DFT results

DFT-LDA run on trigonal Zn4SSe2Te (P3m1) (remark: without LO-TO splitting) finished: ω_max(Γ) = 334 1/cm
DFT (PBEsol) run on MgAl (R-3m) (remark: without LO-TO splitting) finished: ω_max(Γ) = 306 1/cm
MACE-MPA-0+D3(BJ) (machine-learned potential) run on InLiP2O6 (C2) (remark: without LO-TO splitting) finished: ω_max(Γ) = 1001 1/cm
r2SCAN meta-GGA run on B1 RbCl (remark: without LO-TO splitting) finished: ω_max(Γ) = 120 1/cm [observed: RbCl (Fm-3m): highest zone-centre phonon 118 cm⁻¹ (film, far-infrared transmission)]
MACE-MPA-0 (machine-learned potential) run on AgCo2Sn (F-43m) (remark: without LO-TO splitting) finished: ω_max(Γ) = 183 1/cm
MACE-MPA-0 (machine-learned potential) run on orthorhombic Ga2PAs (Pmn2_1), under biaxial strain of +2% in the (001) plane (remark: without LO-TO splitting) finished: ω_max(Γ) = 336 1/cm
DFT (PBE) run on GeCo (Pm-3m) (remark: without LO-TO splitting) finished: ω_max(Γ) = 167 1/cm
DFT (PBEsol) run on orthorhombic MgZnO2 (Pmc2_1), +3% uniaxial deformation along [100], cell otherwise fixed (remark: without LO-TO splitting) finished: ω_max(Γ) = 518 1/cm
MACE-MPA-0 (machine-learned potential) run on monoclinic HfVO4 (P2_1) (remark: doubtful; without LO-TO splitting) finished: ω_max(Γ) = 768 1/cm
PET-OMat-S (machine-learned potential) run on Ti2N2FBr, sheet, +1.5% biaxial strain in its plane (remark: without LO-TO splitting) finished: ω_max(Γ) = 606 1/cm
SevenNet-l3i5 (machine-learned potential) run on monoclinic Hf2PtNiSi2 (P2_1/m) (remark: without LO-TO splitting) finished: ω_max(Γ) = 352 1/cm
r2SCAN+D3(BJ)-ATM run on tetragonal SnO2 (I-42d) (remark: without LO-TO splitting) finished: ω_max(Γ) = 826 1/cm [observed: SnO2 (rutile, P42/mnm): highest zone-centre phonon 782 cm⁻¹ (single crystal, B2g)]
DFT (PBEsol) run on cubic GaNi2Al (Fm-3m) (remark: without LO-TO splitting) finished: ω_max(Γ) = 311 1/cm
DFT (PBEsol) run on cubic HfNiGe (F-43m), (001)-plane biaxial strain: +2%, cell clamped out of plane (remark: without LO-TO splitting) finished: ω_max(Γ) = 232 1/cm
DFT (PBEsol) run on rhombohedral Ge5SiN8 (R-3m) (remark: without LO-TO splitting) finished: ω_max(Γ) = 849 1/cm
MEAM (force field) run on orthorhombic Fe4Co3Ni (Cmmm) (remark: without LO-TO splitting) finished: ω_max(Γ) = 304 1/cm
MACE-MPA-0 (machine-learned potential) run on Rb5Cl4I (P4/mmm), at 0.5 GPa (remark: without LO-TO splitting) finished: ω_max(Γ) = 178 1/cm
SevenNet-0 (machine-learned potential) run on wurtzite HgSe (P63mc) (remark: without LO-TO splitting) finished: ω_max(Γ) = 157 1/cm [observed: HgSe (F-43m): highest zone-centre phonon 133 cm⁻¹ (90 K, Raman scattering)]
DFT (PBEsol) run on tetragonal Mg2HfTiO6 (P4/mmm) (remark: without LO-TO splitting) finished: ω_max(Γ) = 879 1/cm
DFT (PBEsol) run on tetragonal CoPdSn4 (P4/mmm) (remark: without LO-TO splitting) finished: ω_max(Γ) = 187 1/cm
r2SCAN meta-GGA run on trigonal Ga3AlP4 (P3m1), with the lattice vectors of Ga3AlAs4 (remark: without LO-TO splitting) finished: ω_max(Γ) = 396 1/cm
DFT (PBEsol) run on tetragonal HfZrO4 (P-4m2), uniaxially strained by +2.4% along [001] (remark: without LO-TO splitting) finished: ω_max(Γ) = 659 1/cm
DFT (PBEsol) run on hexagonal LiNbO2 (P6_3/mmc), under biaxial strain of -0.5% in the (11-20) plane (remark: without LO-TO splitting) finished: ω_max(Γ) = 709 1/cm
DFT (PBEsol) run on cubic CsHfF3 (Pm-3m) (remark: without LO-TO splitting) finished: ω_max(Γ) = 363 1/cm